Simulation summary

| compound | symmetry | system | method | remark | result | experiment |
|---|---|---|---|---|---|---|
| triclinic H4MnPO5F | P-1, no. 2 | neutral oxygen vacancy defect (VO) (site 5 of 5), 24-atom supercell, referenced to the pure elements | vdW-DF | doubtful: it includes the strain energy of another functional's geometry | ΔE_f 3.8 eV | - |
| monoclinic Ni5Pt5Fe2 | C2/m, no. 12 | neutral platinum vacancy defect (VPt) (next to 2 Fe, 7 Ni and 3 Pt), 36 atoms/cell | r²SCAN | - | average outward movement of the atoms coordinating the defect site -0.058 angstrom; max. displacement of host atoms 0.163 angstrom | - |
| orthorhombic Zn5Au2Ca | Immm, no. 71 | (010) surface, 11.1 Å thick | r2SCAN+SOC | - | work function 3.9 eV | - |
| tetragonal IrFeCaP2 | I-4m2, no. 119 | phosphorus-site antimony (SbP), substituted fraction x = 1/10 | HSE06 | doubtful: it relaxed to a cell whose proportions differ from the given one's by over 8% | energy of substitution 1.9 eV | - |
| cubic CrFrN2 | Fd-3m, no. 227 | chromium-site molybdenum (MoCr), substituted fraction x = 1/8 | r2SCAN+rVV10 | - | mean density of states in a window of roughly ±0.4 eV centred on E_F 0.404 states/eV per atom | - |
| tetragonal EuFCl | P4/nmm, no. 129 | (100) surface, 6.0 Å thick | HSEsol | - | ionization potential (IP) 4.0 eV | - |
| tetragonal Al4Ru5Ta | P4/mmm, no. 123 | neutral aluminum-on-tantalum antisite defect (AlTa), 40-atom supercell, referenced to the pure elements | SG4 | doubtful: it includes the strain energy of another functional's geometry | ΔE_f -0.4 eV | - |
| chalcopyrite CdSiSb2 | - | (110) surface, 9.0 Å thick | HSE06 | - | calculated E_g (direct) 0.893 eV | - |
| Ta2AlC | R3m | - | HSE06 | - | calculated electronic band gap 0.0 eV | Ta2AlC (211 MAX phase, P63/mmc): band gap = 0 eV (a metal, no gap) |
| monoclinic Pb6S5Te | P2/m, no. 10 | - | PBEsol | - | Voigt–Reuss–Hill shear modulus 31.09 GPa; Young's modulus (Voigt–Reuss–Hill average) 78.84 GPa; Hill-averaged Poisson ratio 0.268; longitudinal sound speed in the polycrystalline material 3.529 km/s; polycrystalline transverse sound velocity 1.988 km/s; Debye temperature from elastic constants 219.7 K | - |
| cinnabar-type HgSe | P3221 | Bi substituting for Se, 1 in 12 | r2SCAN+D3(BJ) | - | calculated energy gap between occupied and unoccupied states 0.184 eV | - |
| monoclinic RuLiO3 | P21/m, no. 11 | (001) surface, 7.1 Å thick | HSE06 | doubtful | work function 6.3 eV | - |
| tetragonal Ta2S | P4/nmm, no. 129 | - | r2SCAN+D3(BJ) | - | volume per atom 17 Å^3/atom | Ta2S (Pbcm): volume = 17.35 Å³/atom (diffraction) |
| lutetium orthovanadate (LuVO4) | - | film, in (001) orientation,, approximately 8 Å thick, indexed in the ordered unit cell, with Se on the outermost O sites | PBEsol | - | average nearest-neighbor distance ⟨d_NN⟩ 1.993 angstrom; vertical height h between the lowest and highest atoms 8.506 angstrom; separation between a replacement atom and the closest atom in the rest of the thin film 2.427 angstrom | - |
| Ga2Te5 | I4/m | - | DD-r2SCANH | - | calculated maximum gap around the Fermi energy 1.601 eV; calculated energy gap between occupied and unoccupied states 1.601 eV | Ga2Te5 (I4/m): smallest direct gap = 1.36 eV (film, optical absorption corrected for scattering) |
| tetragonal GaCoTi2 | P4/mmm, no. 123 | - | HSE06 | - | calculated electronic band gap 0.0 eV | - |